Calculated properties

Compound  Symmetry  Case  Functional  Remark  Theoretical band-gap energy [eV]  expt.
L11 CoPt  R-3m  (10-10) surface, 6.2 Å film  PBE  -  0.0  bulk CoPt (P4/mmm): band gap = 0 eV (metallic, no gap)
InGaAlAs3  P3m1  (11-20) surface, 8.3 Å film  r²SCAN+D3(BJ)  -  1.5  -
Si4Ge3Sn  Pm  -  GFN1-xTB (tight binding)  -  0.0  -
Ru  Fm-3m  (110)-oriented surface, 5.4 Å film  PBEsol  -  0.0  bulk Ru (hexagonal, P63/mmc): band gap = 0 eV (a metal, no gap)
Cs2SnPbI6  Pmn21  -  PBE0  -  3.6  CsPb0.5Sn0.5I3 (alloy, Pnma): band gap = 1.34 eV (film, optical absorption)
δ-GaSe  P63mc  -  PBE0@PBE  -  2.4  GaSe (P63mc): band gap = 3.5 eV (film, 1 layer, 77 K, scanning tunnelling spectroscopy)
SrLi4CTe  R3m  -  HSE06  -  0.5  -
TiO2  Pnma  (001)-oriented surface, 18.1 Å film  PBE  -  2.5  bulk TiO2 (phase not stated): band gap = 3.2 eV
ordered Al0.75In0.25P0.5Sb0.5  Cm  (010)-oriented surface, 10.6 Å film  PBEsol  -  0.8  -
ordered Ta1.5Nb1.5S2O2  Pm  -  rSCAN  -  0.0  -
PbWS4  I41/a  (001)-oriented surface, 15.5 Å film  PBEsol  -  0.8  -
ordered In0.5Ga0.5P  P3m1  -  r²SCAN+D3(BJ)  -  1.1  In0.5Ga0.5P (phase not stated): band gap = 1.83 eV (p-type)
YF3  Pm-3m  -  HSE06@PBE  -  9.3  -
ZnSeO4  P2/c  (001) surface, 4.8 Å film  WC  doubtful: the cells may differ in a second way, such as a distortion that only some of them made, so their differences needn't come from the stated change  2.8  -
HfTaNb2N4  P3m1  (11-20)-oriented surface, 4.5 Å film  PBEsol  -  0.0  -
TeCrO6  Pm  two-dimensional crystal, 2 layers  HSE06  doubtful  1.7  -
Li2TiF6  P42/mnm  (001) surface, 18.1 Å film  HSE06  -  6.7  -
SrZn2AsSb  P3m1  (11-20)-oriented surface, 8.7 Å film  PBE  -  0.8  -
Fe3Co2  R-3m  (0001)-oriented surface, 12.3 Å film  PBE  -  0.0  -
Al2PAs  R3m  -  PBE0@PBE  -  2.7  -
ordered Ni2Ge0.5Si0.5  -  film with its surfaces parallel to the (010) planes, about 10 Å thick (on the ordered crystal's own axes), with Pt for the outermost Ge  PBE  -  0.0  -
ordered W0.5Mo1.5N  Imm2  (100)-oriented surface, 4.2 Å film  RPBE  -  0.0  -
Mn2Sb  P4/nmm  -  PBEsol  not the ground state  0.0  -
elpasolite Cs2KCrF6  -  -  HSE06  -  6.0  -